- orthorhombic strontium lead oxide SrPbO2 [Pmc2_1, orthorhombic]: SCAN+rVV10 V/N 17.5 Å^3/atom
- monoclinic Al3 Ga1 N2 P2 [Pm, monoclinic], ε_[001] = +4.5%, uniaxial: GGA-PBEsol theoretical electronic band gap 0.31 eV
- triclinic In1 S1 Sb2 [P-1, triclinic], at the lattice parameters of InSb2Se: B3PW91 theoretical Eg^dir 1.461 eV
- tetragonal rubidium lithium calcium selenide RbLiCaSe2 [I-4m2, tetragonal]: HSE E_f -1.55 eV/atom
- orthorhombic intermetallic TiTaRuAl3 [Amm2, orthorhombic]: HSE E_f -0.43 eV/atom
- monoclinic Au1 Cl1 Cs4 I2 [P2/m, monoclinic]: r²SCAN V/N 51.8 Å^3/atom
- rhombohedral As3 Bi2 Ga1 In4 [R3m, rhombohedral]: vdW-DF2 theoretical electronic band gap 0.00 eV
- orthorhombic As3 Ga2 In2 P1 [Pmm2, orthorhombic]: r²SCAN V/N 24.8 Å^3/atom
- rhombohedral calcium titanium oxide CaTiO3 [R-3, rhombohedral]: DFT-LDA V/N 11.6 Å^3/atom [experimental value: CaTiO3 (Pnma): volume = 11.18 Å³/atom (diffraction)]
- GdMnCo4 [F-43m]: HSE (remark: not the ground state) net magnetic moment μ 2.94 μ_B/atom
- tetragonal intermetallic BaAlGaSn2 [I-4m2, tetragonal], at the lattice parameters of BaMgGaSn2: GGA-PBEsol product of resistivity and electron mean free path along the c direction 19.05 10⁻¹⁶ Ω m²
- hexagonal ordered GaTe0.5Se0.5 [P-6m2, hexagonal], ε_[11-20] = +1.2%, uniaxial: PET-OMAD-S+D3(BJ) (machine-learned potential) V/N 25.4 Å^3/atom